Computed values

* V6Si5 [Ibam, #72]: optB88-vdW//rev-vdW-DF2 E_form -0.44 eV per atom; vs measured: formation enthalpy = -557 kJ/mol (give or take 0.021)